{"formula": "MoHfSi", "sg": "Pnma", "xc": "DFT (r2SCAN)", "atomic volume [Å^3/atom]": 16}
{"formula": "BiThSb", "sg": "P4/nmm", "xc": "DFT (r2SCAN)", "atomic volume [Å^3/atom]": 31}
{"formula": "SnKAs", "sg": "R3m", "xc": "HSE06+D3", "atomic volume [Å^3/atom]": 30, "measured": "SnKAs (P63mc): volume 31.21 Å³/atom (diffraction)"}
{"formula": "BaHI", "sg": "P4/nmm", "xc": "DFT (r2SCAN)", "atomic volume [Å^3/atom]": 29, "measured": "volume 28.73 Å³/atom (diffraction)"}
{"formula": "AuBiO3", "sg": "Pnma", "xc": "DFT (r2SCAN)", "atomic volume [Å^3/atom]": 15}
{"formula": "FeNaF3", "sg": "Cc", "xc": "r²SCAN+U", "atomic volume [Å^3/atom]": 12, "measured": "FeNaF3 (Cmcm): volume 11.95 Å³/atom (300 K, diffraction)"}
{"formula": "SnIrSc", "sg": "Pnma", "xc": "DFT (r2SCAN)", "atomic volume [Å^3/atom]": 19}
{"formula": "MgTi2O2(PO4)2", "sg": "P21/c", "xc": "r²SCAN+rVV10", "atomic volume [Å^3/atom]": 11}
{"formula": "GaNi4Sc", "sg": "F-43m", "xc": "DFT (r2SCAN)", "atomic volume [Å^3/atom]": 13}
{"formula": "Nb3As2Se5", "sg": "I-43m", "xc": "hybrid DFT (HSE06)", "atomic volume [Å^3/atom]": 19}
{"formula": "SnCs2P2", "sg": "Ibam", "xc": "DFT (r2SCAN)", "atomic volume [Å^3/atom]": 38}
{"formula": "Tl2S", "sg": "P6_3/mmc", "xc": "r²SCAN+rVV10", "atomic volume [Å^3/atom]": 30, "measured": "Tl2S (R3): volume 28.71 Å³/atom (diffraction)"}
{"formula": "Li3Se", "sg": "P6_3/m", "xc": "DFT (r2SCAN)", "atomic volume [Å^3/atom]": 17}
{"formula": "In3Pd4Y", "sg": "Im-3m", "xc": "DFT (r2SCAN)", "atomic volume [Å^3/atom]": 18}
{"formula": "NaCs2SbCl6 double perovskite", "xc": "r²SCAN+rVV10", "atomic volume [Å^3/atom]": 30}
{"formula": "AlKSi", "sg": "P4/nmm", "xc": "DFT (r2SCAN)", "atomic volume [Å^3/atom]": 25}
{"formula": "ErOI", "sg": "P4/nmm", "xc": "r²SCAN+rVV10", "atomic volume [Å^3/atom]": 23}
{"formula": "LaO", "sg": "P4/nmm", "xc": "vdW-DF3-opt2", "atomic volume [Å^3/atom]": 26}
{"formula": "H5O2F", "sg": "P2_1", "xc": "r²SCAN+rVV10", "atomic volume [Å^3/atom]": 8}
{"formula": "HfAs", "sg": "Fm-3m", "xc": "DFT (r2SCAN)", "atomic volume [Å^3/atom]": 20}
{"formula": "ZrAuTe5", "sg": "Cmcm", "xc": "r²SCAN+rVV10", "atomic volume [Å^3/atom]": 32}
{"formula": "Th4Si3Te2", "sg": "R-3m", "xc": "DFT (r2SCAN)", "atomic volume [Å^3/atom]": 28}
{"formula": "Hg3AuYbCs", "sg": "P3m1", "xc": "DFT-PBEsol", "atomic volume [Å^3/atom]": 30}
{"formula": "Bi2AgRh2Li", "sg": "P-3m1", "xc": "DFT-PBE", "atomic volume [Å^3/atom]": 19}
{"formula": "BiSr", "sg": "Cmcm", "xc": "DFT (r2SCAN)", "atomic volume [Å^3/atom]": 37}
{"formula": "CdY4Te3", "sg": "Pm-3m", "xc": "r²SCAN+rVV10", "atomic volume [Å^3/atom]": 29}
{"formula": "lautite (CuAsS)", "sg": "Pnma", "xc": "HSE06+D3", "atomic volume [Å^3/atom]": 19, "measured": "volume 19.35 Å³/atom (298 K, diffraction)"}
{"formula": "Pd2HoGe2", "sg": "P4/nmm", "xc": "DFT-PBEsol", "atomic volume [Å^3/atom]": 18, "measured": "Pd2HoGe2 (I4/mmm): volume 17.78 Å³/atom (diffraction)"}
{"formula": "rock-salt NaCl", "xc": "DFT (r2SCAN)", "atomic volume [Å^3/atom]": 22, "measured": "volume 22.19 Å³/atom (diffraction)"}
{"formula": "gamma-Ca2GeO4", "xc": "hybrid DFT (HSE06)", "atomic volume [Å^3/atom]": 15, "measured": "volume 14.46 Å³/atom (295 K, diffraction)"}
{"formula": "Zn4CuNi3", "sg": "I4/mmm", "xc": "DFT (r2SCAN)", "atomic volume [Å^3/atom]": 12}
{"formula": "Au2BaO4", "sg": "I4_1/a", "xc": "DFT (r2SCAN)", "atomic volume [Å^3/atom]": 15, "measured": "volume 15.14 Å³/atom (diffraction)"}